DFT-r2SCAN run on TiNdO2N [P2_12_12_1] finished: density = 6.54 g/cm³
PBEsol, for the best-conducting or the mean polarisation run on CuCaSb2 [P4/nmm], wavelength: 633, thickness: 10 finished: energy of the lowest plasmon for the best-conducting or the mean polarisation = 2.32 eV
DFT-r2SCAN run on Li2MgHgSb2 [I-42d] finished: hole mass in the heaviest direction = 0.37 mₑ, density-of-states mass of the holes = 0.68 mₑ, holes' distance to the next band at their edge = 0.04 eV, holes' least distance to the next band, among the states near their edge = 0.00 eV
DFT-r2SCAN run on Ir2ZrMg [Fm-3m] finished: formation energy = -0.84 eV/atom
r2SCAN+rVV10 run on Na3SH3Se2 [Cm] finished: volume = 18.1 Å³/atom
DFT-r2SCAN run on AuKCs [C2/m] finished: least plasma energy over polarisations = 1.64 eV, share of sunlight that a flat surface absorbs = 67 %, transmittance of daylight through a film 200 nm thick = 4 %, ratio of the second-greatest to the greatest of the three principal plasma energies = 0.82
DFT-r2SCAN run on MnMg2AsN [P4/mmm] finished: volume = 14.7 Å³/atom
DFT-r2SCAN run on YLaSi4 [P6/mmm] finished: formation energy = -0.61 eV/atom
r2SCAN+rVV10 run on PtSr2 [R-3m] finished: net magnetic moment = 0.00 μB/atom
DFT-r2SCAN run on WBi2O6 [Aea2] finished: electronic permittivity by r2SCAN = 5.67
r2SCAN+rVV10 run on Zn5Li4Si3 [P3m1] finished: width of the hyperbolic range of photon energy = 0.42 eV, chroma C* = 5, lightness L* = 79, redness a* = 0.00, yellowness b* = -5, least plasma energy over polarisations = 1.88 eV
DFT-HSE06 run on beta-Ag2Te [P2_1/c] finished: formation energy = -0.16 eV/atom; vs lab value: formation enthalpy = -37.3 kJ/mol, or -0.129 eV per atom
DFT-r2SCAN run on IrOs2Ru [P-6m2] finished: net magnetic moment = 0.00 μB/atom
r2SCAN, of the electrons alone run on LiAu2PS4 [I222] finished: birefringence = 0.361, refractive index = 2.320
r2SCAN+rVV10 run on Pb2CsClF4 [P4mm] finished: static dielectric constant = 17.8
DFT-HSE06 run on BiBaK [P6_3/mmc] finished: net magnetic moment = 0.00 μB/atom
DFT-r2SCAN run on WCdPb2O6 [R3] finished: formation energy = -1.74 eV/atom
r2SCAN, with a core hole run on Mg2Ho3Sb4 [R-3m], element: Mg finished: mean Mg 2p3/2 binding energy with a core hole = 51.05 eV, range of the Mg 2p3/2 binding energies over the sites = 0.00 eV
r2SCAN+rVV10 run on WS4 [Cm] finished: calculated least direct gap = 1.49 eV
r2SCAN+rVV10 run on K2BaCl4 [I4/mmm] finished: density = 2.93 g/cm³, energy above competing phases = 52 meV/atom, cohesive energy = 3.89 eV/atom
DFT-r2SCAN run on LiYSe2 [Cm] finished: volume = 23.3 Å³/atom
r2SCAN+U run on Cr2Li3Na3F12 [Ia-3d] finished: density = 3.05 g/cm³, energy above competing phases = -9 meV/atom; vs lab value: density = 2.99 g/cm³ (garnet, powder, experimental density, not X-ray)
DFT-r2SCAN run on Na2TlAgBr4 [P4/mmm] finished: volume = 29.2 Å³/atom
DFT-HSE06 run on MnNi3O4 [Cmmm] finished: calculated band gap = 3.21 eV